At the HSE06 level, AgCu in P6/mmm, hexagonal (fixed CuIn cell) shows a N(E) within ~0.2 eV of EF of 0.274 states/eV per atom.
According to PBEsol, BCd2Cl2CsO3 in R32, rhombohedral has a me* of 0.52 m₀.
According to PBEsol, Fe9Ge in C2/m has a calculated energy band gap of 0.00 eV.
At the HSE06 level, LaMg4Ge3 in P4/mmm (on the lattice of SrMg4Ge3) shows a calculated energy band gap of 0.00 eV.
According to GW (G₀W₀@HSE06), rubidium azide in R-3m, rhombohedral (fixed KN3 cell) has a calculated energy band gap of 7.14 eV.
According to PBEsol, tellurium in Pm-3m, cubic (remark: doubtful: two programs disagree under PBEsol) has a V/N of 31.3 A^3/atom. Experiment gives Te (P3121) a volume of 33.99 Å³/atom (diffraction).
At the HSE03 level, B2 MnPd (remark: not the ground state) shows a N(E) within ~0.2 eV of EF of 0.408 states/eV per atom, a spin polarization P close to the Fermi level of -28.88 % and a maximum local spin moment of 4.490 Bohr magnetons. When MnPd (CuAuI type, P4/mmm) is measured, the ordered moment is 4.4 μB (for Mn, 298 K, neutron diffraction).
According to HSE06, LaO4Y in P1, triclinic (+4.5% biaxial strain in (010), no Poisson relaxation) has a calculated energy band gap of 4.30 eV.